DFT results

1. cubic Ti3Ru (No. 223): PET-OMAD-S (machine-learned potential) ΔHf -0.30 eV per atom
2. monoclinic CdHgSb4S8 (No. 12): rVV10 ΔHf -0.41 eV per atom
3. monoclinic BaAu2SiTe3Se (No. 8): DFT-LDA (remark: doubtful: it includes the strain energy of another functional's geometry) ΔHf -0.48 eV per atom
4. trigonal SrCu2S2 (No. 164): DFT (PBEsol) ΔHf -0.98 eV per atom
5. cubic Y3SiC (No. 221): HSE06 hybrid DFT (remark: doubtful: it includes the strain energy of another functional's geometry) ΔHf -0.59 eV per atom
6. tetragonal RbNa2CuO2 (No. 139): r2SCAN meta-GGA ΔHf -1.22 eV per atom
7. cubic LaGaF6 (No. 225): SevenNet-l3i5 (machine-learned potential) ΔHf -3.42 eV per atom
8. tetragonal K2UO4 (potassium uranate) (No. 139): MACE-MPA-0 (machine-learned potential) ΔHf -2.82 eV per atom; vs lab value: formation enthalpy -1921 kJ/mol (298.15 K, National Bureau of Standards evaluation of thermochemical measurements)
9. rhombohedral CaZn2Si (No. 166): r²SCAN+SOC ΔHf -0.17 eV per atom
10. tetragonal CsRbH2Cl4 (No. 97): PBEsol+D3 ΔHf -1.45 eV per atom
11. tetragonal Mn2GeS4 (No. 121): DFT (PBEsol) ΔHf -0.47 eV per atom
12. monoclinic K2H2Te (No. 15): r²SCAN+SOC ΔHf -0.73 eV per atom
13. monoclinic Ga2SeTeS (No. 9): r²SCAN+D4 (remark: doubtful: it includes the strain energy of another functional's geometry) ΔHf -0.62 eV per atom
14. orthorhombic Ge3Sn3C2 (No. 25): HSE06 hybrid DFT ΔHf 0.51 eV per atom
15. triclinic HgGaCl4 (No. 2): PET-MAD-S 1.6+D3(BJ) (machine-learned potential) ΔHf -1.19 eV per atom
16. Pb5Se4Te (C2/m): PET-OMAD-S (machine-learned potential) ΔHf -0.49 eV per atom